Computed values

We ran DFT-PBE on the (010) surface of NbWO4 (space group Cmmm) (3.6 Å film) and found that its theoretical band-gap energy is 0.00 eV. We ran DFT-PBEsol on NbO8W2 (space group Amm2) and found that its theoretical band-gap energy is 0.00 eV. We ran r²SCAN+D3(BJ) on the (11-20) N2SiZn surface (space group P3m1) (4.6 Å film) and found that its theoretical band-gap energy is 1.46 eV. We ran HSE06@PBE on a 2D sheet of BiSbSeTe2 (space group R3m) (2 layers) and found that its theoretical band-gap energy is 0.66 eV. When GaAlAs2 (space group Cm) is calculated with DFT-PBEsol, the theoretical band-gap energy is 0.94 eV. When a sheet of 3R-MoS2 (space group R3m) (2 layers) is calculated with HSE06@PBE (remark: doubtful: the step to a band edge, which was taken from another method's bands, may not hold here), the theoretical band-gap energy is 1.79 eV. We ran HSE06@PBE on CdO3Zn2 (space group Imm2) and found that its theoretical band-gap energy is 1.73 eV. In the lab, AsGa (phase not stated) shows a band gap of 1.43 eV (low-temperature grown). When the (10-10) wurtzite AsGa surface (space group P6_3mc) (3.4 Å film) is calculated with HSE06@PBE, the theoretical band-gap energy is 2.53 eV. We ran DFT-PBE on GaAlNP (space group P2221) and found that its theoretical band-gap energy is 0.00 eV. We ran DFT-PBE on Li2NbBiO6 (space group R-3) and found that its theoretical band-gap energy is 1.36 eV. When bulk Sb2Te3 (R-3m) is measured, the band gap is 0.3 eV (300 K). We ran r²SCAN+D3(BJ) on a 2D sheet of Sb2Te3 (space group R-3m) (2 layers) and found that its theoretical band-gap energy is 0.53 eV. When the (11-20) Ca2ClSb surface (space group P3m1) (4.6 Å film) is calculated with HSE06@PBE, the theoretical band-gap energy is 2.03 eV. When ordered BaHf0.5Zr0.5O3 (space group P4/mmm) is calculated with GLLB-SC, the theoretical band-gap energy is 6.38 eV. When a sheet of TlGaSeTe (space group R3m) (3 layers) is calculated with SCAN, the theoretical band-gap energy is 0.00 eV. Measurements on GeS0.5Se0.5 (alloy, Pnma) find a band gap of 1.38 eV (polarised absorption and photoreflectance). When ordered GeS0.5Se0.5 (space group Pmn2_1) is calculated with DFT (LDA), the theoretical band-gap energy is 0.73 eV. Experimentally, GaP (F-43m) has a band gap of 2.26 eV (zinc blende, indirect). When 3C-GaP is calculated with HSE06@PBE, the theoretical band-gap energy is 2.24 eV. We ran DFT-PBE on the (100) surface of TiSiO4 (space group Cmmm) (15.7 Å film) and found that its theoretical band-gap energy is 0.95 eV. When ZrTiSi4 (space group F222) is calculated with DFT-PBEsol, the theoretical band-gap energy is 0.00 eV. When MoNbSi6W (space group Fmm2) is calculated with PW91, the theoretical band-gap energy is 0.00 eV. We ran hybrid DFT (HSE06) on the (11-20) AlBP2 surface (space group R3m) (5.3 Å film) and found that its theoretical band-gap energy is 1.07 eV. We ran DFT-PBEsol on a slab cut parallel to the (101) plane of GeHf2 (about 8 Å thick, with Zn for the outermost Hf) and found that its theoretical band-gap energy is 0.00 eV. When a (11-20) film of HgIn (about 7 Å thick, with Ag for the outermost Hg) is calculated with DFT (LDA), the theoretical band-gap energy is 0.00 eV. We ran HSE06@PBE on AlB2N3 (space group Cm) and found that its theoretical band-gap energy is 4.50 eV. When the (11-20) surface of In2GaPAs2 (space group P3m1) (6.2 Å film) is calculated with DFT (LDA), the theoretical band-gap energy is 0.36 eV.